{"compound": "fcc Ar", "space_group": "Fm-3m", "method": "vdW-DF3-opt1", "hole effective mass m_h* harmonically averaged over directions [m_0]": 2.263}
{"compound": "ZnNiO2", "space_group": "Pmmm", "method": "DFT-r2SCAN", "remark": "doubtful", "hole effective mass m_h* harmonically averaged over directions [m_0]": 1.050}
{"compound": "ZrS2", "space_group": "P21/m", "system": "computed with the lattice of CmS2", "method": "DFT-PBEsol", "density of states within about 0.4 eV of the Fermi energy [states/eV per atom]": 0.418}
{"compound": "Ta5Ag3", "space_group": "Cmm2", "method": "DFT-r2SCAN", "enthalpy of formation [eV/atom]": 0.2}
{"compound": "Pb2FeNbO6", "space_group": "Fm-3m", "method": "DFT-HSE06", "remark": "not the ground state; doubtful: it includes the strain energy of another functional's geometry", "enthalpy of formation [eV/atom]": -1.9}
{"compound": "NCl", "space_group": "P-1", "method": "rev-vdW-DF2", "density ρ [g/cm³]": 1.743, "avg. NN distance r_NN [angstrom]": 1.559}
{"compound": "CsUO3Br", "space_group": "P21/m", "system": "uniaxially strained by +3% along [010], zero transverse strain", "method": "DFT-PBEsol", "static relative permittivity": 12}
{"compound": "Mn2RuGaN", "space_group": "P4/mmm", "method": "DFT-HSE06", "magnetization M [μ_B/atom]": 1.3}
{"compound": "RuPt", "space_group": "Pm-3m", "method": "DFT (LDA)", "average volume per atom [Å^3/atom]": 14}
{"compound": "Hf3CdC2", "space_group": "P63/mmc", "method": "DFT-r2SCAN", "density of states within about 0.4 eV of the Fermi energy [states/eV per atom]": 0.332}
{"compound": "Li3ErBi2", "space_group": "P-3m1", "method": "SevenNet-0 (machine-learned potential)", "c44 [GPa]": 16.73, "Poisson's ratio from the Hill-averaged bulk and shear moduli": 0.329, "longitudinal wave velocity of the polycrystalline aggregate [km/s]": 2.960, "transverse sound velocity v_t of the polycrystalline aggregate [km/s]": 1.495, "Debye temperature from elastic constants [K]": 176.3}
{"compound": "C5H8Cl8Ta2O5", "space_group": "P21/c", "method": "rVV10", "remark": "doubtful", "average electron effective mass [m_0]": 6.83}
{"compound": "Ge3Sn3Si2", "space_group": "Cm", "method": "MACE-MPA-0 (machine-learned potential)", "average volume per atom [Å^3/atom]": 26}
{"compound": "AlNbCN", "space_group": "P-6m2", "method": "DFT-r2SCAN", "enthalpy of formation [eV/atom]": -0.7}
{"compound": "LaPt12B6", "space_group": "R-3m", "method": "DFT-r2SCAN", "remark": "without LO-TO splitting", "highest Γ-point phonon frequency [cm^-1]": 650}
{"compound": "Hf2Fe2In", "space_group": "P4/mbm", "method": "TM", "density of states within about 0.2 eV of the Fermi energy [states/eV per atom]": 0.736, "electron spin polarization in an energy window around E_F [%]": -5.39, "maximum site-projected spin moment [μB]": 1.710}
{"compound": "Ba2RhPdSn4", "space_group": "Amm2", "method": "SCAN", "calculated E_gap [eV]": 0.0}
{"compound": "Ni5PtCu10", "space_group": "Cmmm", "method": "EAM (force field)", "compression modulus [GPa]": 150}
{"compound": "MgLa2SiO6", "space_group": "R-3", "system": "-1.2% biaxial strain in the (0001) plane", "method": "SCAN", "hole effective mass m_h* harmonically averaged over directions [m_0]": 1.772}
{"compound": "Mn2Fe5Ni3", "space_group": "P2/m", "method": "DFT-r2SCAN", "magnetization M [μ_B/atom]": 2.1}
{"compound": "WMoSe4", "space_group": "Cmm2", "method": "r2SCAN+rVV10", "enthalpy of formation [eV/atom]": -0.7}
{"compound": "C15 HfCo2", "space_group": "Fd-3m", "method": "DFT-r2SCAN", "density ρ [g/cm³]": 12.04, "avg. NN distance r_NN [angstrom]": 2.576, "a [angstrom]": 6.890, "average distance from the Co site to its 6 nearest neighbors [angstrom]": 2.436, "observed": "a = 6.896 Å (C15, 298 K)"}
{"compound": "CF2O3S2", "space_group": "P3121", "method": "r2SCAN+D3(BJ)", "a [angstrom]": 5.643, "cell length c [angstrom]": 11.64, "density ρ [g/cm³]": 2.517, "avg. NN distance r_NN [angstrom]": 1.441}
{"compound": "Y3TiCo8", "space_group": "R3m", "method": "optB88-vdW", "magnetization M [μ_B/atom]": 0.0}
{"compound": "Rh2Co3", "space_group": "I4/mmm", "system": "pressure: 6 GPa", "method": "PBEsol+DMFT", "largest screened d-shell local moment in the paramagnetic phase [μB]": 0.874, "largest equal-time local magnetic moment of any d shell [μB]": 1.646, "quasiparticle mass renormalization": 2.135}
{"compound": "Co2LiSi", "space_group": "Fm-3m", "system": "on the lattice of Co2FeSi", "method": "DFT-PBEsol", "compression modulus [GPa]": 132}
{"compound": "Zn2SnAs3", "space_group": "Cc", "method": "MACE-MPA-0 (machine-learned potential)", "average volume per atom [Å^3/atom]": 25}
{"compound": "Y8Pd", "space_group": "P-62m", "method": "MEAM (force field)", "average volume per atom [Å^3/atom]": 31}
{"compound": "Mn3WO6", "space_group": "R-3", "system": "ε_[11-20] = -1.5%, uniaxial", "method": "DFT-PBEsol", "remark": "not the ground state", "average volume per atom [Å^3/atom]": 12, "observed": "unstrained Mn3WO6 (R-3): volume = 11.96 Å³/atom (diffraction)"}
{"compound": "Co2OS", "space_group": "I-42d", "method": "PET-MAD-S 1.6 (machine-learned potential)", "remark": "not the ground state; doubtful: it relaxed to a cell whose proportions differ from the given one's by over 8%", "average volume per atom [Å^3/atom]": 12}
{"compound": "SrNi2Si2", "space_group": "I4/mmm", "method": "DFT-PBEsol", "lowest zone-centre optic mode frequency (negative when imaginary) [cm^-1]": 119.1}
{"compound": "Au2ZnSnS4", "space_group": "I-42m", "method": "AK13", "median optical transition energy E_med [eV]": 3.884}